Calculations on hexagonal Fe1 Hf3 Sb2 Zr3 in No. 189 with DFT (r2SCAN) yield a mean atomic volume of 20.9 Å3/atom. With WC, we obtain for monoclinic Al1 Ga2 P3 in No. 8 (under biaxial strain of -1% in the (010) plane) a directionally averaged hole effective mass (harmonic mean) of 0.327 mₑ. With PET-OMAD-S (machine-learned potential), we obtain for monoclinic Cu1 Hg2 In1 Se4 in No. 8 an E_form of -0.29 eV atom⁻¹. Calculations on Hf2Pt2S6TeSe in P1 with rVV10 yield a mean atomic volume of 22.3 Å3/atom. With MVS, we obtain for rhombohedral Se5 Sr1 Y4 in No. 166 (+2.25% [0001]/[1-100] shear strain) a mean density of states in a window of roughly ±0.2 eV centred on E_F of 0.369 states/eV per atom. Calculations on hexagonal Al1 Ga1 Ta6 in No. 187 (cell parameters taken from Zr6GaAl) with DFT (r2SCAN) yield a mean density of states in a window of roughly ±0.2 eV centred on E_F of 1.350 states/eV per atom. In experiments on unstrained O1 Ti6 (P-31m), a = 5.13, c = 4.74 Å (diffraction). Calculations on trigonal O1 Ti6 in No. 162 (under biaxial strain of -1.2% in the (11-20) plane) with DFT (r2SCAN) yield an a-axis lattice constant of 5.071 angstrom, a lattice parameter c of 4.669 angstrom, a crystal density of 4.789 g/cm³, a mean nearest-neighbour (NN) spacing of 2.078 angstrom, a shortest O–X distance (X in the first shell) of 2.071 angstrom and a longest O–X distance (X = first-shell neighbor) of 2.094 angstrom. Calculations on monoclinic Cs2 In1 Sb1 in No. 11 (-0.5% [010] uniaxial strain) with revTPSS yield a directionally averaged hole effective mass (harmonic mean) of 1.203 mₑ. With DFT (r2SCAN), we obtain for monoclinic Bi3 La4 Te1 in No. 13 (under biaxial strain of -0.5% in the (100) plane) a longest Bi–X distance (X = first-shell neighbor) of 3.312 angstrom and a (100) out-of-plane strain of 0.509 %. With r2SCAN+rVV10, we obtain for monoclinic manganese molybdate in No. 15 (cell parameters taken from CuMoO4) a largest atomic spin magnetic moment of 4.138 Bohr magnetons. With DFT-PBEsol, we obtain for AgCu3Au3In in P-6m2 (at 9 GPa) a mean density of states in a window of roughly ±0.2 eV centred on E_F of 0.231 states/eV per atom. Calculations on tetragonal La1 Mn1 N1 P1 in No. 129 (opposite spins on successive (001) layers) with hybrid DFT (HSE06) yield a mean density of states in a window of roughly ±0.4 eV centred on E_F of 0.097 states/eV per atom, a largest atomic spin magnetic moment of 2.275 Bohr magnetons and an energy relative to the FM-initialized state of -5.41 meV per Mn atom. Calculations on Fe3Co2Al3 in R3m (at 12 GPa) with BEEF-vdW yield a magnetic moment per atom of 0.41 μB/atom. With DFT (LDA), we obtain for trigonal Br6 Cd1 Ni2 in No. 162 (remark: doubtful) a directionally averaged hole effective mass (harmonic mean) of 0.866 mₑ. Calculations on rhombohedral Bi2 Fe1 O6 Sc1 in No. 148 (cell parameters taken from TiBi2FeO6) with LDA+U yield a magnetic moment per atom of 0.50 μB/atom. Calculations on monoclinic Cr5 Se2 Te6 in No. 12 with DFT-PBEsol yield a mean atomic volume of 23.0 Å3/atom.